At the r2SCAN+rVV10 level, C4H3NO3 (space group P21/c) shows an E_f of -0.57 eV per atom.
At the DFT-r2SCAN level, K3Ca2IrO6 (space group C2/m) shows an E_f of -1.98 eV per atom.
At the DFT-r2SCAN level, Sc4Pt2Ag3 (space group P-3m1) shows an E_f of -0.69 eV per atom.
At the DFT-r2SCAN level, Ce2Ni4GeSi3 (space group P-4m2) shows an E_f of -0.78 eV per atom.
According to DFT-r2SCAN, Sr2Zn4In3Sn (space group P-4m2) has an E_f of -0.36 eV per atom.
According to DFT-r2SCAN, Sr6ZnIn5 (space group Cmmm) has an E_f of -0.48 eV per atom.
According to DFT-r2SCAN, SrEuZnN2 (space group I4mm) has an E_f of -0.79 eV per atom.
According to DFT-r2SCAN, K4Ac3CdO8 (space group C2/m) has an E_f of -2.31 eV per atom.
According to DFT-r2SCAN, LaSeS (space group P4/nmm) has an E_f of -2.07 eV per atom.
At the DFT-r2SCAN level, BaIrIn2 (space group Cmcm) shows an E_f of -0.50 eV per atom.
According to DFT-r2SCAN, RbK2HoV2O8 (space group P-3m1) has an E_f of -2.82 eV per atom.
According to DFT-r2SCAN, CaFePdGe2 (space group I-4m2) has an E_f of -0.50 eV per atom.
At the r2SCAN+rVV10 level, Ni2ZrTe3 (space group P21/m) shows an E_f of -0.59 eV per atom.
At the DFT-r2SCAN level, Ba2Mg3AgSn4 (space group P-4m2) shows an E_f of -0.49 eV per atom.
According to DFT-r2SCAN, Ta2RuB2 (space group P4/mnc) has an E_f of -0.73 eV per atom.
At the DFT-r2SCAN level, Ba3CaMg (space group Pm-3m) shows an E_f of 0.04 eV per atom.
At the DFT-r2SCAN level, LaCu4Au (space group F-43m) shows an E_f of -0.26 eV per atom.
At the DFT-r2SCAN level, Tl2Cr2GeS6 (space group C2/m) shows an E_f of -0.73 eV per atom.
According to DFT-r2SCAN, K2Cu2IrO6 (space group R-3m) has an E_f of -1.02 eV per atom.
According to r2SCAN+rVV10, TaHSe (space group P-3m1) has an E_f of -0.61 eV per atom.
At the r2SCAN+rVV10 level, C13H14N2O2 (space group P-1) shows an E_f of -0.18 eV per atom.
According to r2SCAN+rVV10, silicon diselenide (space group I4/mcm) has an E_f of -0.47 eV per atom. When SiSe2 (Ibam) is measured, the formation enthalpy is -180 kJ/mol (298 K, thermochemical tables).
At the r2SCAN+rVV10 level, Cs3NdPm2Te6 (space group C2/m) shows an E_f of -1.69 eV per atom.
At the DFT-r2SCAN level, CaFeSi3 (space group I4mm) shows an E_f of -0.24 eV per atom.
According to r2SCAN+rVV10, KZnAsTe3 (space group P21/m) has an E_f of -0.51 eV per atom.
At the DFT-r2SCAN level, CuAu5In2 (space group Pbam) shows an E_f of -0.11 eV per atom.
According to DFT-r2SCAN, HoFe2Ge2 (space group I4/mmm) has an E_f of -0.48 eV per atom.
According to r2SCAN+rVV10, Na3Ca3AlSb4 (space group P63mc) has an E_f of -0.87 eV per atom.
According to r2SCAN+U, ZnMnSnO4 (space group P4122) has an E_f of -1.90 eV per atom.
At the DFT-r2SCAN level, Y4PtSe2S (space group P2/m) shows an E_f of -1.92 eV per atom.
At the DFT-r2SCAN level, ZnInGa (space group P4/nmm) shows an E_f of 0.07 eV per atom.
At the DFT-r2SCAN level, ZrCoAl4 (space group Pmma) shows an E_f of -0.42 eV per atom.